Crystal & Space group & Case & Functional & Result & experiment \\
\hline
B1 MgS & - & - & r2SCAN & lattice constant a 5.196 Å & a = 5.19 Å (cF8) \\
cubic RbCaF$_{3}$ & - & - & BEEF-vdW & bulk modulus 45 GPa & bulk modulus 50 GPa (295 K, high-pressure neutron powder diffraction) \\
Mn$_{3}$B$_{4}$ & Immm & - & SCAN & energy of formation -0.36 eV/atom & formation enthalpy -236.4 kJ/mol (orthorhombic, 298 K) \\
Ag$_{2}$WO$_{4}$ & Pnn2 & - & AM05 & calculated band gap 1.28 eV & optical gap 3.22 eV (at an unstated temperature, on a commercial sample) \\
La$_{2}$O$_{2}$Te & I4/mmm & structure from r2SCAN relaxation & HISS & calculated band gap 3.04 eV & - \\
rock salt ZrN & Fm-3m & - & RPBE & volume 12.3 Å³/atom & volume 11.99 Å³/atom (diffraction) \\
BeAl$_{6}$O$_{10}$ & P2$_{1}$/c & - & r2SCAN & lattice constant a 8.918 Å; lattice constant b 13.810 Å; lattice constant c 9.547 Å; cell angle β 90.02 degrees & - \\
Y$_{3}$Fe$_{5}$O$_{12}$ & Ia-3d & - & HSE06 & calculated least direct gap 3.35 eV & band gap 2.8 eV \\
CrBr3 & R-3 & - & PBE0 & lattice constant a 6.401 Å; lattice constant c 21.110 Å & a = 6.29, c = 18.3 Å (DO5) \\
Eu$_{9}$MgB$_{20}$O$_{41}$S$_{2}$ & P6$_{3}$/m & - & PBEsol & lattice constant a 8.240 Å; lattice constant c 24.954 Å & - \\
Na$_{2}$CdSnS$_{4}$ & C2 & - & r²SCAN+rVV10 & energy of formation -0.94 eV/atom & - \\
chalcopyrite CuGaS2 & I-42d & - & r²SCAN, under hydrostatic pressure & bulk modulus 86 GPa & bulk modulus 96 GPa (chalcopyrite) \\
sulvanite Cu$_{3}$VS$_{4}$ & P-43m & - & BEEF-vdW & calculated band gap 1.02 eV & band gap 1.55 eV (powder, optical spectroscopy) \\
VOCl & Pmmn & - & r2SCAN & lattice constant a 3.305 Å; lattice constant b 3.755 Å; lattice constant c 8.214 Å & a = 3.295 Å (powder X-ray Rietveld refinement, on the paper's own axes) \\
orthorhombic CsPbBr$_{3}$ & - & - & PBEsol & static permittivity 18.7 & static permittivity 20.5 (MHz dielectric measurement) \\
C15 HfV$_{2}$ & Fd-3m & - & vdW-DF3-opt2 & isotropic shear modulus 3.63 GPa; isotropic Young's modulus 10.8 GPa; isotropic Poisson's ratio 0.488; elastic constant C11 161 GPa; elastic constant C12 150 GPa; elastic constant C13 150 GPa & Poisson's ratio 0.37 (300 K, ultrasonic), C11 128 GPa (Laves C15, 200 K), C12 102 GPa (Laves C15, 200 K) \\